Simulation summary

AuCaZn3 [I4mm] / DFT-LDA (remark: doubtful: it includes the strain energy of another functional's geometry) / energy of formation: -0.4 eV/atom
CsI4K2Rb [P2/m] / AM05 (remark: doubtful: it includes the strain energy of another functional's geometry) / energy of formation: -1.6 eV/atom
AlSiO3 [P-31m] / r²SCAN / energy of formation: -2.9 eV/atom
GaHTe [P-1] / DFT-LDA / energy of formation: -0.2 eV/atom
LiN3 [R-3m] / DFT-LDA / energy of formation: -0.4 eV/atom; vs experimental value: LiN3 (C2/m): formation enthalpy 2.6 kcal/mol (298 K)
AsGeTi [P4/nmm] / MACE-MPA-0 (machine-learned potential) / energy of formation: -0.6 eV/atom
CdHgS4Zn2 [I-4] / r²SCAN / energy of formation: -0.8 eV/atom
Al2CaCuGa [I4mm] / HSE / energy of formation: -0.4 eV/atom
CSi2Ta2Y [P4/mmm] / optB88-vdW (remark: doubtful: it includes the strain energy of another functional's geometry) / energy of formation: -0.6 eV/atom
GaP [P-6m2] / RPA@r2SCAN / energy of formation: 0.1 eV/atom; vs experimental value: GaP (F-43m): formation enthalpy -100 kJ/mol (298 K, thermochemical tables)
Al2Fe3Si [P4/mmm] / BEEF-vdW (remark: doubtful: it relaxed to a cell whose proportions differ from the given one's by over 8%) / energy of formation: -0.4 eV/atom
In6NP5 [P3m1] / HSE / energy of formation: -0.2 eV/atom
Au4La5YZn2 [I4mm] / vdW-DF-C09 (remark: doubtful: it includes the strain energy of another functional's geometry) / energy of formation: -0.6 eV/atom
AlMgNiPd [I4/mmm] / r²SCAN / energy of formation: -0.6 eV/atom
Cu2In2Sr [I4/mmm] / BEEF-vdW / energy of formation: -0.2 eV/atom
Rb2SeI6 [Fm-3m] / r2SCAN+D3(BJ) (remark: doubtful: it includes the strain energy of another functional's geometry) / energy of formation: -1.0 eV/atom